| Compound | Space group | System | Theory | Remark | Result | measured |
|---|---|---|---|---|---|---|
| CaAgI5Br | P1 | on the lattice of SrAgI5Br | HSE06 | doubtful: the average over energy may be far from the value at the Fermi level itself, and can even change the other way | electronic density of states near the Fermi level (within about 0.2 eV) 0.596 states/eV per atom | - |
| VMoSSe3 | P3m1 | - | PBEsol+SOC | - | electronic density of states near the Fermi level (within about 0.2 eV) 0.259 states/eV per atom; maximum site-projected spin moment 0.807 Bohr magnetons; maximum magnitude of the site-projected orbital moment 0.011 Bohr magnetons | - |
| In4AlAsSb4 | R3m | - | r²SCAN | - | electronic density of states near the Fermi level (within about 0.2 eV) 0.034 states/eV per atom | - |
| In4NP3 | #160 | - | optB88-vdW | - | electronic density of states near the Fermi level (within about 0.2 eV) 0.071 states/eV per atom | - |
| Zn3Ge | Pm-3m | on the lattice of Cu3Ge | PBEsol | - | electronic density of states near the Fermi level (within about 0.2 eV) 0.255 states/eV per atom; mean Fermi velocity ⟨vF⟩ 14.49 10⁵ m/s; isotropically averaged Drude plasma energy 11.23 eV; mean ρ0 × λ over crystal directions 6.164 10⁻¹⁶ Ω m² | - |
| Nb3Sc2Zn | P4/mmm | - | r²SCAN | - | electronic density of states near the Fermi level (within about 0.2 eV) 0.958 states/eV per atom | - |
| Sc2InSe | R3m | - | HSE06 | - | electronic density of states near the Fermi level (within about 0.2 eV) 0.483 states/eV per atom; mean Fermi velocity ⟨vF⟩ 4.246 10⁵ m/s | - |
| MoVSe4 (molybdenum vanadium selenide) | #187 | lattice fixed to that of MoVS4 | r²SCAN+rVV10 | - | electronic density of states near the Fermi level (within about 0.2 eV) 0.123 states/eV per atom; spin polarization P close to the Fermi level -38.03 %; maximum site-projected spin moment 0.948 Bohr magnetons | - |
| Sc2Au3In2 | R-3m | on the lattice of Sc2Rh3In2 | LDA | - | electronic density of states near the Fermi level (within about 0.2 eV) 0.551 states/eV per atom | - |
| Ti2TaMo3 | P4mm | - | HSE06 | - | electronic density of states near the Fermi level (within about 0.2 eV) 0.853 states/eV per atom | - |
| SnMoTe4 (tin molybdenum telluride) | #187 | lattice fixed to that of TiMoTe4 | r²SCAN+rVV10 | - | electronic density of states near the Fermi level (within about 0.2 eV) 0.344 states/eV per atom | - |
| Sc2HfN3 | I4/mmm | - | PBEsol | - | electronic density of states near the Fermi level (within about 0.2 eV) 0.173 states/eV per atom; VRH shear modulus G 183.1 GPa; Hill-averaged Young's modulus 437.6 GPa; C11 473.8 GPa; C12 134.8 GPa; C13 105.2 GPa | - |
| Au3P2 (gold phosphide) | #115 | - | HSE06 | - | electronic density of states near the Fermi level (within about 0.2 eV) 0.328 states/eV per atom | - |
| SrPtAs (strontium platinum arsenide) | #187 | - | WC | - | electronic density of states near the Fermi level (within about 0.2 eV) 0.495 states/eV per atom; mean Fermi velocity ⟨vF⟩ 5.852 10⁵ m/s | - |
| SnGe4C | #156 | - | GAM | - | electronic density of states near the Fermi level (within about 0.2 eV) 0.172 states/eV per atom | - |
| Ca2IrCdC (calcium iridium cadmium carbide) | #123 | - | HSEsol | - | electronic density of states near the Fermi level (within about 0.2 eV) 0.315 states/eV per atom | - |
| Au-Ag-In compound Au3Ag2In | #187 | - | MS-PBEl | - | electronic density of states near the Fermi level (within about 0.2 eV) 0.269 states/eV per atom | - |
| HfCu3S4 (hafnium copper sulfide) | #215 | - | r²SCAN | - | electronic density of states near the Fermi level (within about 0.2 eV) 1.026 states/eV per atom | - |
| Cu | Fm-3m | - | r²SCAN+rVV10 | - | electronic density of states near the Fermi level (within about 0.2 eV) 0.284 states/eV per atom; mean Fermi velocity ⟨vF⟩ 11.41 10⁵ m/s; isotropically averaged Drude plasma energy 9.300 eV; mean ρ0 × λ over crystal directions 6.524 10⁻¹⁶ Ω m² | plasma energy 8.8 eV (Drude fit to optical data) |
| 1T-silicon ditelluride | - | +2% axial strain in the [11-20] direction | optB88-vdW | - | electronic density of states near the Fermi level (within about 0.2 eV) 0.488 states/eV per atom; mean Fermi velocity ⟨vF⟩ 4.390 10⁵ m/s; energy relative to the unstrained structure 1.625 meV atom⁻¹; uniaxial stress (+ tensile, − compressive) 0.877 GPa | - |
| Ca-Pd-Zn compound CaPd2Zn2 | #139 | - | r²SCAN | - | electronic density of states near the Fermi level (within about 0.2 eV) 0.323 states/eV per atom; isotropically averaged Drude plasma energy 5.222 eV; in-plane Drude plasma frequency 5.708 eV; ωp ∥ c 4.080 eV; mean ρ0 × λ over crystal directions 15.07 10⁻¹⁶ Ω m²; (ρλ)_ab 13.07 10⁻¹⁶ Ω m² | - |
| MgSc3C (magnesium scandium carbide) | #221 | - | HSE06 | - | electronic density of states near the Fermi level (within about 0.2 eV) 0.560 states/eV per atom | - |
| dicopper selenide | #12 | - | rev-vdW-DF2 | - | electronic density of states near the Fermi level (within about 0.2 eV) 0.189 states/eV per atom | - |
| La6InPb3 | Pmm2 | - | HSE06 | doubtful: it relaxed to a cell whose proportions differ from the given one's by over 8% | electronic density of states near the Fermi level (within about 0.2 eV) 0.729 states/eV per atom | - |
| Rh-Cu-Pb compound Rh2CuPb | #225 | - | r²SCAN | - | electronic density of states near the Fermi level (within about 0.2 eV) 0.383 states/eV per atom; mean Fermi velocity ⟨vF⟩ 5.289 10⁵ m/s | - |
| La-Pt-Zn-Al compound LaPtZnAl2 | #107 | - | HSE06 | - | electronic density of states near the Fermi level (within about 0.2 eV) 0.487 states/eV per atom | - |
| Si3C2 | #8 | (001)-plane biaxial strain: -0.8% | GFN1-xTB (tight binding) | - | electronic density of states near the Fermi level (within about 0.2 eV) 0.219 states/eV per atom; energy relative to the unstrained structure 0.896 meV atom⁻¹; average in-plane stress (σxx + σyy)/2 (tensile > 0) -1.444 GPa | - |
| VPd3Se4 (vanadium palladium selenide) | #215 | lattice fixed to that of VNi3Se4 | PBEsol | - | electronic density of states near the Fermi level (within about 0.2 eV) 0.934 states/eV per atom | - |
| Li2IrIn | F-43m | - | rSCAN | - | electronic density of states near the Fermi level (within about 0.2 eV) 0.301 states/eV per atom; mean Fermi velocity ⟨vF⟩ 8.290 10⁵ m/s | - |
| MnGaGe | P4/nmm | - | PBEsol+SOC | - | electronic density of states near the Fermi level (within about 0.2 eV) 0.489 states/eV per atom; maximum site-projected spin moment 2.333 Bohr magnetons; maximum magnitude of the site-projected orbital moment 0.020 Bohr magnetons | ordered moment 1.66 μB (Cu2Sb type, for Mn, M(I) site) |
| CdPtSn2O6 | Cmmm | +1.5% uniaxial strain along [001], other dimensions held | PBEsol | - | electronic density of states near the Fermi level (within about 0.2 eV) 0.077 states/eV per atom; energy relative to the unstrained structure 2.287 meV atom⁻¹; uniaxial stress (+ tensile, − compressive) 3.820 GPa | - |
| HfMoSe2Te2 | #156 | - | r²SCAN | - | electronic density of states near the Fermi level (within about 0.2 eV) 0.314 states/eV per atom | - |